| Compound | Symmetry | Case | Theory | Volume per atom [Å3/atom] | expt. |
|---|---|---|---|---|---|
| InHf8 | No. 139 | - | r2SCAN | 22.1 | - |
| Bi2YbO4I | No. 123 | - | PBEsol | 17.8 | volume 17.92 Å³/atom (diffraction) |
| BiLaMg2O6 | No. 146 | - | MS0 | 12.6 | - |
| Co7Ta | No. 225 | - | PET-OMat-S (machine-learned potential) | 11.6 | - |
| TiAu3 | Pm-3m | - | MACE-MPA-0 (machine-learned potential) | 17.8 | - |
| V2CrBaAgNaO8 | No. 156 | - | PET-OMat-S (machine-learned potential) | 14.5 | - |
| SmB5C | No. 99 | biaxial ε∥ = +0.5%, (001) plane | SevenNet-l3i5 (machine-learned potential) | 9.8 | - |
| C16H11ClO | No. 1 | - | r2SCAN+D3(BJ) | 9.9 | volume 10.22 Å³/atom (100 K, diffraction) |
| Sr2Ca2SiGe | No. 115 | at 4.5 gigapascals | PBEsol+D3 | 29.1 | - |
| Magnéli phase V9O17 | - | - | PBEsol | 9.7 | volume 9.96 Å³/atom (diffraction) |
| Pd9CoFe2 | No. 123 | - | BEEF-vdW | 15.0 | - |
| AgGdOSe | No. 129 | biaxial ε∥ = +1.5%, (001) plane | r2SCAN | 18.9 | - |
| In2Ni5Sc | No. 139 | - | r2SCAN | 13.9 | - |
| SnPt2U | No. 194 | biaxial ε∥ = +0.8%, (0001) plane | PBEsol | 21.2 | - |
| NbLiSe3 | No. 148 | - | r2SCAN | 22.7 | - |
| ZnMnLa2As2S2 | No. 115 | biaxial ε∥ = +0.5%, (100) plane | MACE-MPA-0 (machine-learned potential) | 23.1 | - |
| InScTe2 | No. 166 | - | HSE06 | 31.0 | - |
| BaYb2NiO5 | Immm | +0.75% uniaxial strain along [001] | r2SCAN | 13.1 | unstrained BaYb2NiO5 (Immm): volume 13.11 Å³/atom (diffraction) |
| PtCo2V | No. 123 | - | PBEsol | 11.8 | - |
| Zn3Cd4MgS8 | No. 156 | - | PBEsol | 22.4 | - |
| Sr2PtCu | P63/mmc | -1.5% biaxial strain in the (0001) plane | r2SCAN | 31.5 | - |
| BiLiO2 | No. 11 | - | MACE-MPA-0+D3(BJ) (machine-learned potential) | 15.0 | BiLiO2 (Ibam): volume 14.51 Å³/atom (diffraction) |
| PdTiGe | No. 189 | [0001] axis strained uniaxially by +2.4% | HSE06 | 15.5 | unstrained PdTiGe (P-62m): volume 15.52 Å³/atom (293 K, diffraction) |
| GaIn3Ca2B4O14 | No. 146 | - | PBEsol | 15.2 | - |